First-principles data

## vacancy-ordered double perovskite Cs$_2$TeBr$_6$
vdW-DF3-opt2 results
enthalpy of formation: -1.1 eV atom⁻¹

## La$_2$O$_6$S (C2/c)
r2SCAN0 results
calculated energy band gap: 7.9 eV
experimental value: band gap 5.3 eV (monoclinic)

## hexagonal La$_2$O$_2$S (P-3m1)
PBE+D3 results
enthalpy of formation: -3.2 eV atom⁻¹
experimental value: formation enthalpy -1724 kJ/mol (powder, average of compiled experimental values)

## NiYGe$_3$ (Cmmm)
rVV10 results
mean atomic volume: 19 Å3/atom

## B2 GaRh
SCAN results
unit-cell parameter a: 2.989 angstrom
experimental value: a = 3.01 Å (CsCl type)

## BN (F-43m)
r2SCAN+rVV10 results
unit-cell parameter a: 3.607 angstrom
experimental value: a = 3.62 Å (cubic)

## rock-salt CaO (Fm-3m)
LDA results
enthalpy of formation: -3.3 eV atom⁻¹
experimental value: formation enthalpy -635.09 kJ/mol

## hcp Er
revTPSS results
remark: 4f moments left out
magnetic moment: 0.0 μB per atom
experimental value: saturation moment per atom 9.1 μB (0 K)

## Cu2MnIn (Fm-3m)
PBE0 results
unit-cell parameter a: 6.262 angstrom
experimental value: a = 6.187 Å (Cu2MnAl type)

## SnZr$_2$C MAX phase
PBEsol results
unit-cell parameter a: 3.335 angstrom
c: 14.605 angstrom
experimental value: a = 3.358, c = 14.57 Å (211 MAX phase)

## zircon VGdO$_4$
optB88-vdW results
B$_0$: 128 GPa
experimental value: bulk modulus 114.6 GPa (powder, ultrasonic measurements)

## FeK$_2$Ge$_3$Se$_8$ (P2$_1$)
MS2 results
enthalpy of formation: -0.6 eV atom⁻¹

## chalcopyrite InCuSe$_2$ (I-42d)
B3LYP results
C$_{33}$: 70.0 GPa
C$_{44}$: 32.6 GPa
C$_{66}$: 31.9 GPa

## Pb$_2$RbCl$_5$ (P2$_1$/c)
HSE06, corrected for spin-orbit coupling results
calculated minimum direct band gap: 4.12 eV
experimental value: band gap 4.83 eV (monoclinic)

## alpha-spodumene (AlLiSi$_2$O$_6$)
r2SCAN+rVV10 results
cohesive energy E$_{coh}$: 6.29 eV atom⁻¹

## USi$_2$ (I4$_1$/amd)
r2SCAN+D3 results
mean atomic volume: 18 Å3/atom
experimental value: volume 18.14 Å³/atom (diffraction)